First-principles data

According to PBEsol, a tin substitutional on gallium (Sn$_\text{Ga}$) in gallium aluminum arsenide Ga$_2$AlAs$_3$ (I-4m2, No. 119) ((001)-oriented, in-plane biaxial strain of -1.2%, 1 of 10 sites doped) has a cell parameter a of 3.963 Å, a lattice parameter c of 17.59 Å, an average bond length at the dopant site (4 nearest neighbors) of 2.621 Å and a volumetric strain based on volume per atom of 1.652 %.

At the r²SCAN level, Rh substituting for In in Ti3InN (Pm-3m) (1 in 8) shows a cell parameter a of 4.173 Å, an average bond length at the dopant site (12 nearest neighbors) of 2.879 Å and a volumetric strain based on volume per atom of -0.603 %.

At the r²SCAN level, the barium magnesium zinc germanide BaMg$_2$Zn$_2$Ge$_2$ (R-3m, No. 166) shows a cell parameter a of 4.482 Å, a lattice parameter c of 26.31 Å, a density ρ of 5.028 g/cm3, an average nearest-neighbor distance of 2.789 Å and a separation of the closest pair of atoms of 2.674 Å.

According to r²SCAN, an antimony substitutional on cadmium (Sb$_\text{Cd}$) in rock salt CdS (Fm-3m, No. 225) (25% Sb-doped) has a cell parameter a of 5.530 Å, an average bond length at the dopant site (6 nearest neighbors) of 2.765 Å and a volumetric strain based on volume per atom of 4.284 %.

According to r²SCAN, NaCd4As3 (R-3m) has a cell parameter a of 4.475 Å and a lattice parameter c of 33.99 Å. When it is measured, a = 4.455, c = 33.681 Å (200 K, diffraction).

According to r²SCAN, Rh8Pd (I4/mmm) has a cell parameter a of 8.091 Å, a lattice parameter c of 3.808 Å, a density ρ of 12.39 g/cm3, an average nearest-neighbor distance of 2.659 Å and a separation of the closest pair of atoms of 2.647 Å.

At the r²SCAN level, the La-Ga compound LaGa$_2$ (Fd-3m, No. 227) shows a cell parameter a of 8.039 Å.

At the r²SCAN level, an aluminum substitutional on indium (Al$_\text{In}$) in ordered YSc$_{0.5}$In$_{0.5}$N$_2$ (Pmm2, No. 25) (1 out of 4) shows a cell parameter a of 3.327 Å, a lattice parameter b of 4.768 Å, a lattice parameter c of 6.612 Å, an average bond length at the dopant site (6 nearest neighbors) of 2.234 Å and a volumetric strain based on volume per atom of -1.803 %.

According to PBEsol, the lithium copper oxide Li$_3$Cu$_2$O$_4$ (C2/m, No. 12) has a cell parameter a of 9.914 Å, a lattice parameter b of 2.764 Å, a lattice parameter c of 7.165 Å, a density ρ of 4.041 g/cm3, an average nearest-neighbor distance of 1.902 Å and a conventional unit-cell parameter β of 117.5 °. Measurements on Li3Cu2O4 (C2/m) find a = 9.946, b = 2.778, c = 7.26 Å (powder, diffraction, on the paper's own axes).

At the HSE06 level, Mn substituting for Cu in MgCu2SiS4 (Pmn21) (1 in 8) shows a cell parameter a of 7.577 Å, a lattice parameter b of 6.496 Å, a lattice parameter c of 6.226 Å, an average bond length at the dopant site (4 nearest neighbors) of 2.397 Å and a volumetric strain based on volume per atom of 0.965 %.

At the r²SCAN level, NbRh3Co3Al (Amm2) shows a cell parameter a of 4.198 Å, a lattice parameter b of 5.331 Å, a lattice parameter c of 9.175 Å, a density ρ of 9.792 g/cm3, an average nearest-neighbor distance of 2.553 Å and an average bond length from Nb to its 12 closest atoms of 2.644 Å.

According to r²SCAN, L12 Ni$_3$Sn (Pm-3m, No. 221) has a cell parameter a of 3.688 Å. Experimentally, it has a = 3.734 Å (single crystal, single-crystal X-ray diffraction).

According to r²SCAN, Nb substituting for Ti in anti-CdI2-type Ti2O (P-3m1) (1 in 18) has a cell parameter a of 2.962 Å, a lattice parameter c of 4.839 Å, an average bond length at the dopant site (3 nearest neighbors) of 2.212 Å and a volumetric strain based on volume per atom of 0.727 %.

According to r²SCAN, La$_2$TaN$_3$O (Immm, No. 71) has a cell parameter a of 3.986 Å, a lattice parameter b of 4.062 Å and a lattice parameter c of 12.84 Å.

According to r²SCAN, the Mg-Ag-Zn compound MgAgZn (P-6m2, No. 187) has a cell parameter a of 4.523 Å and a lattice parameter c of 2.917 Å.

According to r²SCAN, Ag2IrF6 (P-31m) has a cell parameter a of 5.572 Å and a lattice parameter c of 4.920 Å.

At the r²SCAN level, D022 VPd$_3$ (I4/mmm, No. 139) shows a cell parameter a of 3.855 Å and a lattice parameter c of 7.785 Å. When VPd3 (I4/mmm) is measured, a = 3.847, c = 7.753 Å (D022).

At the r²SCAN level, a silicon substitutional on aluminum (Si$_\text{Al}$) in Zr-Cu-Al compound ZrCu$_4$Al (F-43m, No. 216) (1 out of 4) shows a cell parameter a of 6.908 Å, an average bond length at the dopant site (16 nearest neighbors) of 2.899 Å and a volumetric strain based on volume per atom of -0.271 %.

According to r²SCAN, the titanium vanadium silicide Ti$_9$VSi$_6$ (P312, No. 149) has a cell parameter a of 7.413 Å and a lattice parameter c of 5.060 Å.

According to r²SCAN, an antimony substitutional on titanium (Sb$_\text{Ti}$) in A15 Ti$_3$Ir (1 out of 24) has a cell parameter a of 5.009 Å, an average bond length at the dopant site (14 nearest neighbors) of 2.950 Å and a volumetric strain based on volume per atom of 0.766 %.

At the r²SCAN level, SrPt3 (R-3m) shows a cell parameter a of 5.486 Å and a lattice parameter c of 26.61 Å.

At the r²SCAN level, the Pd-Ni-Cu-In compound PdNiCuIn$_2$ (P3m1, No. 156) shows a cell parameter a of 4.314 Å and a lattice parameter c of 5.232 Å.

At the PBEsol level, La2OSe2 (Cmc21) shows a cell parameter a of 4.154 Å, a lattice parameter b of 15.62 Å, a lattice parameter c of 7.480 Å, a density ρ of 6.183 g/cm3, an average nearest-neighbor distance of 2.621 Å and a separation of the closest pair of atoms of 2.348 Å.

At the PBEsol level, FeIr7 (Fm-3m) shows a cell parameter a of 7.608 Å.